Simulation summary

alpha-V₂O₅ by r²SCAN+U+rVV10 -> average volume per atom 12.3 Å3/atom [observed: volume 12.91 Å³/atom (diffraction)]
monoclinic MgZn₄S₅ in P2₁ by r2SCAN -> average volume per atom 19.6 Å3/atom